DFT (r2SCAN) predicts that VF2 in Pnma has a formation energy per atom of -2.99 eV per atom.

DFT (r2SCAN) predicts that CaLu₄ZrN₆ in C2/m has a formation energy per atom of -1.94 eV per atom.

r2SCAN+U predicts that MgCo₃Al₈O₁₆ in P-4m2 has a compression modulus of 209 GPa.

r2SCAN+rVV10 gives CsSc₂Se₄ in R-3m a formation energy per atom of -1.70 eV per atom.

DFT (r2SCAN) gives BaSrRhPdB₂N₂ in P-4m2 a formation energy per atom of -0.92 eV per atom.

r2SCAN+U predicts that Co₂(SeO₃)F₂ in Pnma has a formation energy per atom of -1.62 eV per atom.

HSE06, as a correction to r2SCAN+rVV10 predicts that the (100) surface of InSbO2F4 in P21/c (remark: from the mean of two faces 1.5 eV apart) has a HSE06 depth of the valence band maximum below the vacuum level of 9.05 eV and a HSE06 electron affinity of the most stable surface of 5.94 eV.

DFT (r2SCAN) predicts that Ca₅Ir₂ICl in Aea2 has an elongation of the Wulff polyhedron of 1.01, an ECS flatness of 4.08, a percentage area of the main crystallographic form in the equilibrium habit of 65 %, a Wulff-averaged surface energy of 0.30 J/m², a 5 nm particle formation energy of -0.880 eV per atom and a particle sphericity from the Wulff construction of 0.69.

DFT (r2SCAN) gives Ho₂PtGe₆ in Cmce (remark: 4f moments left out) a magnetic moment per atom of 0.00 μ_B/atom.

DFT (r2SCAN) predicts that AlN (aluminum nitride) in Fm-3m has a magnetic moment per atom of 0.00 μ_B/atom.

optB86b-vdW predicts that GaSnSbSiS6 in P-1 has a formation energy per atom of -0.49 eV per atom.

r2SCAN+rVV10 gives Sc4ZrN5 in I4/m a V/N of 11.4 Å3/atom.

DFT (r2SCAN) gives NbCo₆Sn₃ in P6₃/m a shear elastic modulus of 23 GPa and an E-modulus of 64 GPa.

DFT (r2SCAN) gives HP-clinoenstatite magnesium metasilicate a compression modulus of 121 GPa. In the lab, it shows a bulk modulus of 104 GPa (clinoenstatite HP-C2/c, high-pressure phase).

DFT (r2SCAN) gives Heᵢ in Zr₃Ti₄N₈ in R-3m a M_tot(host cell + one He atom) − M_tot(host cell) of 0.00 Bohr magnetons.

r2SCAN0 predicts that SrY3Si8CN13 in P3 has a computed VBM–CBM gap of 5.47 eV.

DFT (r2SCAN) gives Ti₁₂Co₁₄Al₃₃ in R3m a compression modulus of 144 GPa.

r2SCAN+rVV10 predicts that SnTe in I4/m has a Wulff-averaged surface energy of 0.30 J/m², a percentage area of the main crystallographic form in the equilibrium habit of 34 %, an ECS flatness of 1, an elongation of the Wulff polyhedron of 1.37, a particle sphericity from the Wulff construction of 0.93 and a 5 nm particle formation energy of -0.144 eV per atom.

DFT (r2SCAN) predicts that LaCuGe in P63/mmc has a magnetic moment per atom of 0.00 μ_B/atom.

DFT (r2SCAN) predicts that MgTi2N2 in P4/nmm has a ρ of 4.20 g/cm³, a formation energy with respect to competing phases of 97 meV/atom, an energy of cohesion of 5.59 eV per atom and a DOS(E_F) of 0.46 per eV per atom.

DFT (r2SCAN) gives a dilute Cu solute in Nb2MoCN2 in Amm2 an enthalpy of dissolution per Cu atom of 2.24 eV, a copper solution energy E_sol at saturation of 2.24 eV, a misfit volume of Cu of -0.4 Å³ and an excess of the dissolution enthalpy at saturation over its element-referenced value of 0.00 eV.

DD-r2SCANH with spin-orbit coupling predicts that AgInW₂O₈ (silver indium tungstate) in P2/c has a computed VBM–CBM gap of 4.40 eV. Measurements on AgInW2O8 (P2/c) find a band gap of 3.12 eV (nanostructure, UV-vis diffuse reflectance).

hybrid DFT (HSE06) gives Ba₂Nb₂TeO₁₀ in Pbca a computed VBM–CBM gap of 4.95 eV.

r2SCAN+D4 predicts that 2H-tungsten disulfide has a ρ of 7.53 g/cm³ and a formation energy with respect to competing phases of -921 meV/atom. In experiments on it, the density is 7.5 g/cm³ (tungstenite, hexagonal, 283 K).

DFT (r2SCAN) predicts that Y₃Cu₂Ga in P-3m1 has a ρ of 5.95 g/cm³, a formation energy with respect to competing phases of 42 meV/atom, an energy of cohesion of 4.21 eV per atom and a DOS(E_F) of 0.53 per eV per atom.

hybrid DFT (HSE06) gives La₃NbO₇ in Pnma a computed smallest direct band-gap energy E_g,dir of 4.62 eV, a computed band gap with SOC of 4.61 eV, a ρ of 6.21 g/cm³ and a formation energy with respect to competing phases of -30 meV/atom. Measurements on La3NbO7 (phase not stated) find a band gap of 3.9 eV (powder).

r2SCAN+U gives Al2VO4 in P4122 a maximum atomic magnetic moment μ_max of 2.13 Bohr magnetons, a magnetization of 0.00 T and an E(lowest non-FM order) − E(FM) of -237 meV per magnetic atom.

DFT (r2SCAN) gives Pa₃Ge in Pm-3m a mean energy for a set of vacant lattice sites of 1.88 eV.

DFT (r2SCAN) predicts that ZrNi₄Si₂ in P4₂/mnm has a compression modulus of 200 GPa.

DFT (r2SCAN) gives Ca₅Zn₃Ge₄O₁₆ in P-1 a compression modulus of 105 GPa.

r2SCAN+rVV10 predicts that YScGe₂ in Amm2 has a formation energy per atom of -0.93 eV per atom.

DFT (r2SCAN) predicts that YbCu2 in Fd-3m has a ρ of 10.07 g/cm³, a formation energy with respect to competing phases of 33 meV/atom and a DOS(E_F) of 0.80 per eV per atom.